Sc2FeIr5B2 (P4/mbm): calculated and measured properties

Lattice constant c. Calculations give 3.076 Å with DFT (PBE) and 3.038 Å with r2SCAN meta-GGA. Measurements give 3.028 Å (Ti3Co5B2 type, 298 K).

Volume. Calculations give 13.28 Å³/atom with r2SCAN meta-GGA and 13.47 Å³/atom with DFT (PBE). Measurements give 13.30 Å³/atom (diffraction).

Lattice constant a. Calculations give 9.352 Å with r2SCAN meta-GGA and 9.369 Å with DFT (PBE). Measurements give 9.373 Å (X-ray diffraction).